First-principles data

Calculations on Ca2SSe (P-6m2) with PBE+SOC (remark: without LO-TO splitting) yield a highest phonon wavenumber at q = 0 (without LO–TO splitting) of 220 cm^-1.
With PBE, we obtain for cubic Rb2SnBr6 (+1% (110) biaxial strain, out-of-plane dimension fixed) (remark: without LO-TO splitting) a highest phonon wavenumber at q = 0 (without LO–TO splitting) of 199 cm^-1.
With PET-OMAD-S (machine-learned potential), we obtain for CuPt-ordered InGaAs2 (ε_biax = -1.5% in the (0001) plane) (remark: without LO-TO splitting) a highest phonon wavenumber at q = 0 (without LO–TO splitting) of 244 cm^-1.
Calculations on Li2TaNbO6 (P4/mmm) with PBE (remark: without LO-TO splitting) yield a highest phonon wavenumber at q = 0 (without LO–TO splitting) of 885 cm^-1.
Calculations on InGaN2 (P3m1) (+1% biaxial strain in the (10-10) plane) with PBEsol (remark: without LO-TO splitting) yield a highest phonon wavenumber at q = 0 (without LO–TO splitting) of 633 cm^-1.
Calculations on TaSi2C3 (P3m1) with SevenNet-0 (machine-learned potential) (remark: without LO-TO splitting) yield a highest phonon wavenumber at q = 0 (without LO–TO splitting) of 824 cm^-1.
Calculations on Mo2S3Se (P3m1) (+3% uniaxial strain along [1-100], other dimensions held) with PBE+D3(BJ) (remark: without LO-TO splitting) yield a highest phonon wavenumber at q = 0 (without LO–TO splitting) of 453 cm^-1.
With PET-MAD-S 1.6 (machine-learned potential), we obtain for BiSbTe3 (Cc) (remark: without LO-TO splitting) a highest phonon wavenumber at q = 0 (without LO–TO splitting) of 164 cm^-1. In experiments on BiSbTe3 (alloy, R-3m), the highest zone-centre phonon is 155.5 cm⁻¹ (Raman).
With r2SCAN+D3(BJ), we obtain for TiO2 (P6222) (remark: without LO-TO splitting) a highest phonon wavenumber at q = 0 (without LO–TO splitting) of 996 cm^-1. When TiO2 (rutile, P42/mnm) is measured, the highest zone-centre phonon is 826 cm⁻¹ (single crystal, B2g mode).
With PBEsol, we obtain for Pt2CuAl (P4/mmm) (remark: without LO-TO splitting) a highest phonon wavenumber at q = 0 (without LO–TO splitting) of 265 cm^-1.
Calculations on B1 NbC with optB88-vdW (remark: without LO-TO splitting) yield a highest phonon wavenumber at q = 0 (without LO–TO splitting) of 515 cm^-1. When NbC (Fm-3m) is measured, the zone-centre TO phonon is 17 THz (zone-centre optical mode, TO and LO not distinguished).
Calculations on SnCSi6 (P-42m) with MACE-MPA-0 (machine-learned potential) (remark: without LO-TO splitting) yield a highest phonon wavenumber at q = 0 (without LO–TO splitting) of 464 cm^-1.